First-principles data

r2SCAN run on Y₃Ag₄Zn₄ intermetallic (Immm) finished: formation energy = -0.30 eV/atom
r2SCAN run on Na4SrHg3F12 (Im-3) finished: formation energy = -2.49 eV/atom
r²SCAN+rVV10 run on Sr₄AsP₂ (I4̄2d) finished: formation energy = -1.26 eV/atom
r²SCAN+rVV10 run on BaIn₂Se₂S₂ (Cccm) finished: formation energy = -1.28 eV/atom
r2SCAN run on CaNi₆B₄ (calcium nickel boride) (P3̄m1) finished: formation energy = -0.29 eV/atom
r2SCAN run on TiV₅W₂ intermetallic (I4/mmm) finished: formation energy = -0.01 eV/atom
r2SCAN run on RhPtCuSn intermetallic (F4̄3m) finished: formation energy = -0.33 eV/atom
r2SCAN run on Zr₅Sn₃B (zirconium tin boride) (P6₃/mcm) finished: formation energy = -0.74 eV/atom
r2SCAN run on CaGeO₃ (P1̄) finished: formation energy = -2.52 eV/atom; vs lab value: formation enthalpy = -1280 kJ/mol (298 K, thermochemical tables)
r²SCAN+rVV10 run on Tl₄PuS₄ (thallium plutonium sulfide) (C2/m) finished: formation energy = -0.94 eV/atom
r²SCAN+rVV10 run on LaPSe (Pnma) finished: formation energy = -1.80 eV/atom
r2SCAN run on CoIr8 (I4/mmm) finished: formation energy = 0.03 eV/atom
r2SCAN run on BaAgIn₂ intermetallic (R3m) finished: formation energy = -0.41 eV/atom
r2SCAN run on Ti₃PtO (titanium platinum oxide) (I4/mcm) finished: formation energy = -1.64 eV/atom
r2SCAN run on CaSc₆Se₈ (calcium scandium selenide) (Fm3̄m) finished: formation energy = -1.92 eV/atom
r2SCAN run on PdCu₂Au intermetallic (I4/mmm) finished: formation energy = -0.14 eV/atom